Simulation summary

In the lab, Ca2Mn3O8 (C2/m) shows a bulk modulus of 130 GPa (monoclinic layered, 120 K, high-pressure neutron powder diffraction). At the r2SCAN level, Ca2Mn3O8 (space group C2/m) shows a bulk modulus B of 147 GPa.

According to r2SCAN, LaAlSi (space group I41md) has a bulk modulus B of 82 GPa.

According to r2SCAN, Ni6SiTi (space group Fm-3m) has a bulk modulus B of 226 GPa.

According to r²SCAN+rVV10, Cu2GaLa (space group Pmma) (non-spin-polarized) has a bulk modulus B of 78 GPa.